Task: estimate the PET-OMat-S (machine-learned potential) result for Co$_{3}$Ni$_{3}$Sb$_{2}$ in No. 99.
Answer: heat of formation -0.04 eV/atom

Task: estimate the LAK result for a neutral Zn vacancy (site 1 of 4) in ZnS in No. 160 (supercell of 32 atoms) (remark: doubtful: the moment doesn't fit the electron count, so bands are partly filled on this k-mesh).
Answer: net spin magnetization integrated over the cell 0.959 μ_B and largest on-site spin moment 0.138 μ_B

Task: estimate the SevenNet-0 (machine-learned potential) result for the (11-20) surface of MgZnTe2 in R3m (6.6 Å film).
Answer: surface energy per unit area 0.28 J/m²

Q: What does HSE03 give for 3R-MoSSe in No. 160?
A: The calculated min. direct gap is 1.984 eV.

Q: What does r2SCAN give for an Ag-on-Cu substitution in CuCo$_{2}$S$_{4}$ in No. 141 (1 in every 4 substituted)?
A: The average DOS within approximately ±0.4 eV of the Fermi level is 0.435 states/eV per atom.

Task: estimate the PBE result for the (100) surface plane of RhIrO$_{4}$ in No. 65 (thickness t = 6.4 Å).
Answer: E$_{vac}$ − E$_{F}$ 6.31 eV

Q: What does optB88-vdW give for a Cl-on-Se substitution (site 1 of 2) in Ti$_{3}$Se$_{2}$Te$_{4}$ in No. 156 (1 in every 8 substituted)?
A: The average DOS within approximately ±0.4 eV of the Fermi level is 0.490 states/eV per atom.

Q: What does r2SCAN+rVV10 give for the (010) surface of Ba2PdO3 in Immm (8.3 Å film)?
A: The valence band maximum below the vacuum level is 3.22 eV.

Q: What does PBEsol+D3(BJ) give for Na$_{4}$Br$_{3}$Cl in No. 221?
A: The Debye temperature Θ$_{D}$ from the average sound velocity is 250.5 K.

Task: estimate the SevenNet-0 (machine-learned potential) result for SnGeSi2O8 in Pmmm.
Answer: incompressibility 236 GPa

Q: What does PBE give for the (010) surface plane of FeB-type ZrSi (thickness t = 3.8 Å)?
A: The average DOS within approximately ±0.2 eV of the Fermi level is 0.620 states/eV per atom.

Q: What does LDA give for an Y-on-La substitution in LaAuSb$_{2}$ in No. 129 (Y doping level: 25%)?
A: The average DOS within approximately ±0.4 eV of the Fermi level is 0.293 states/eV per atom.

Task: estimate the PBEsol result for a neutral Br vacancy (site 1 of 3) in Na$_{2}$ZnBr$_{4}$ in No. 62 (supercell of 28 atoms).
Answer: net spin magnetization integrated over the cell 1.001 μ_B and largest on-site spin moment 0.264 μ_B

Q: What does PBEsol give for a Hf-on-Nb substitution in Cr3Si-type Nb$_{3}$Al (1 in every 24 substituted)?
A: The average DOS within approximately ±0.4 eV of the Fermi level is 1.235 states/eV per atom.

Task: estimate the HSEsol result for ferroelectric orthorhombic HfO$_{2}$.
Answer: calculated electronic band gap 5.97 eV
Experimentally, HfO2 (phase not stated) has a band gap of 6.07 eV.

Q: What does r2SCAN give for Ba$_{3}$SrMo$_{4}$O$_{16}$ in No. 1?
A: The a-axis length is 5.561 Å, the b lattice parameter is 7.418 Å and the cell length c is 10.81 Å.

Task: estimate the PBE result for CuInSSe in No. 156.
Answer: a-axis length 4.071 Å, cell length c 6.650 Å, density 5.034 g/cm3, avg. NN distance r$_{NN}$ 2.431 Å and minimum interatomic distance 2.366 Å

Q: What does PBEsol give for the (11-20) surface of δ-WN in P-6m2 (7.1 Å film)?
A: The E$_{vac}$ − E$_{F}$ is 4.56 eV.
When WN (phase not stated) is measured, the work function is 5 eV.

Task: estimate the r2SCAN+rVV10 result for a neutral Sn antisite on the Se site (next to 2 Sn and 1 Zr) in a sheet of Sn$_{2}$ZrPtS$_{4}$Se$_{4}$ (36-site supercell, all Δμ = 0 relative to the elemental phases) (remark: doubtful: it includes the strain energy of another functional's geometry).
Answer: defect formation enthalpy ΔH$_{f}$ 2.47 eV

Task: estimate the SCAN result for In$_{2}$AlGaS$_{6}$ in No. 146.
Answer: direction-averaged hole mass m$_{h}$ (harmonic mean) 0.673 m₀

Task: estimate the r2SCAN result for 2H-BaMnO$_{3}$ in No. 194.
Answer: heat of formation -2.62 eV/atom

Task: estimate the PBEsol result for a neutral Ag-on-Mg antisite in MgAg in R-3m (32-atom cell).
Answer: average DOS within approximately ±0.4 eV of the Fermi level 0.321 states/eV per atom

Task: estimate the PBEsol result for a neutral Li interstitial in MgSiAs$_{2}$ in No. 166 (supercell of 52 atoms).
Answer: average DOS within approximately ±0.4 eV of the Fermi level 0.366 states/eV per atom

Task: estimate the WC result for a two-dimensional crystal of Ge$_{2}$SeS (remark: doubtful: it includes the strain energy of another functional's geometry).
Answer: E$_{mix}$ (reference: GeSe and GeS sheets of the same type) 7.495 meV per atom

Q: What does PBEsol give for a B-on-N substitution (site 2 of 3) in HfZrTiN$_{3}$ in No. 5 (1 in every 15 substituted)?
A: The ΔE$_{sub}$ is 2.49 eV.

Task: estimate the PBE result for the (110) surface plane of zinc blende SnGe (H-passivated thin film, t = 4.4 Å).
Answer: film thickness t between the outermost non-hydrogen atom centers 2.130 Å and closest contact distance among atoms other than hydrogen 2.640 Å

Task: estimate the RPBE result for a Fe-on-Mn substitution in K$_{6}$MnO$_{4}$ in No. 186 (1 in every 4 substituted) (remark: doubtful: the moment doesn't fit the electron count, so bands are partly filled on this k-mesh).
Answer: calculated gap between the highest occupied and lowest unoccupied levels 0.000 eV

Task: estimate the SevenNet-0+D3(BJ) (machine-learned potential) result for HfSiO4 in I-4m2.
Answer: atomic volume 11.5 Å³ per atom
In the lab, HfSiO4 (I41/amd) shows a volume of 10.73 Å³/atom (diffraction).

Task: estimate the PBEsol result for a Sb-on-Ge substitution in SiGe$_{2}$N$_{4}$ in No. 122 (1 in every 8 substituted) (remark: doubtful).
Answer: net spin magnetization integrated over the cell 0.110 μ_B and largest on-site spin moment 0.020 μ_B

Q: What does PBEsol give for ZnIn$_{3}$Al$_{6}$ in No. 1?
A: The atomic volume is 19.8 Å³ per atom.

Task: estimate the PBE result for galena (PbS) in No. 225.
Answer: heat of formation -0.56 eV/atom
Measurements on it find a formation enthalpy of -100.4 kJ/mol (298 K).

Task: estimate the PBEsol result for a Zr-on-Hf substitution in HfTi$_{2}$O$_{6}$ in No. 5 (1 in every 4 substituted).
Answer: a-axis length 10.29 Å, b lattice parameter 5.731 Å, cell length c 6.395 Å, average distance from the dopant site to its 4 nearest neighbors 1.955 Å and relative change in mean atomic volume 0.276 %